Li₂PtH₆ in Fm3̄m, mobile electrons / r²SCAN + spin-orbit coupling / Seebeck coefficient α for a doping density of 1e+18/cm³ at 600 K -564 uV/K / Seebeck coefficient α for a doping density of 1e+19/cm³ at 600 K -367 uV/K / Seebeck coefficient α for a doping density of 1e+20/cm³ at 600 K -180 uV/K / Seebeck coefficient α for a doping density of 1e+21/cm³ at 600 K -52 uV/K
CePO4 in P6222 / r²SCAN+U / average on-site force constant of Ce 195 N/m / average on-site force constant of P 1015 N/m / average on-site force constant of O 326 N/m
YScPd in Pnma / DFT (r2SCAN) / phonon energy ħω below which 50% of the resistivity ρ(77 K) arises 9.7 meV
SrPtSi₃ in I4mm / DFT (r2SCAN) / unscreened plasma frequency 4.8 eV / Fermi-surface rms of the electron group velocity 0.74 ×10⁶ m/s / logarithmic average phonon frequency ω_log 22 meV / root-mean-square phonon energy ħω_2 weighted by electron–phonon coupling 27 meV / electron-phonon coupling constant λ times mean square phonon energy 370 meV² / phonon energy at which the cumulative electron-phonon coupling λ(ω) reaches half its total 24 meV
BaAg2SiSeS3 in P1, electrons / HSE06 + spin-orbit coupling / Seebeck coefficient α for a doping density of 1e+18/cm³ at 600 K -422 uV/K / Seebeck coefficient α for a doping density of 1e+19/cm³ at 600 K -232 uV/K / Seebeck coefficient α for a doping density of 1e+20/cm³ at 600 K -94 uV/K
K₄MgBr₆ in R3̄c, T/K = 300 / r²SCAN+rVV10 / percentage ratio of third-order to harmonic forces under classical thermal sampling 27 / 4ph percentage of the scattering rate of heat-carrying modes 13 / percentage of lattice thermal conductivity from wave-like tunnelling 35
CuAlGeS₄ in I4̄ / DFT (r2SCAN) / high-frequency edge of the phonon DOS 468 cm^-1 / frequency of the uppermost LO branch as q → 0 468 cm^-1 / average phonon wavenumber 246 cm^-1 / Debye characteristic temperature from the first moment of the phonon spectrum 471 K / largest gap in the vibrational density of states (VDOS) 38 cm^-1 / ZPVE 45.7 meV/atom
K2NaBP2 in C2/m / r²SCAN+rVV10 / average on-site force constant of K 28 N/m / average on-site force constant of Na 38 N/m / average on-site force constant of B 292 N/m / average on-site force constant of P 171 N/m
RbCaF3 in Pm-3m / DFT (r2SCAN) / atomic volume 18 Å^3/atom [experiment: volume = 17.56 Å³/atom (diffraction)]
CoNiSi4 in P4/mmm / DFT (r2SCAN) / SC transition temperature (mu star = 0.10) 0.00 K / SC transition temperature (mu star = 0.16) 0.00 K
Mg₂HfO₄ in Fd3̄m, T/K = 600 / DFT (r2SCAN) / frequency below which phonons contribute 50% of κL 68 cm^-1 / frequency below which phonons contribute 90% of κL 251 cm^-1
LuCu₂O₄ in C2/c, T/K = 600 / DFT (r2SCAN) / frequency below which phonons contribute 50% of κL in 100 nm grains 74 cm^-1 / frequency below which phonons contribute 90% of κL in 100 nm grains 263 cm^-1